Calculated properties

GGA-PBEsol gives BaSrTiRuO₆ in F4̄3m (uniaxially strained by +3% along [111]) a volume of 12.3 Å³/atom.

r²SCAN+D3(BJ) predicts that C₃H₇NO₂ in P1̄ (at 2 gigapascals) has a volume of 7.6 Å³/atom. In the lab, C3H7NO2 (P-1) at ambient pressure shows a volume of 9.91 Å³/atom (diffraction).

HSEsol gives Ti₄InN₂S in P6̄m2 (-2.4% isotropic strain within the (112̄0) plane) a volume of 12.3 Å³/atom.

GGA-PBEsol predicts that SnGe4C in Cm has a volume of 20.2 Å³/atom.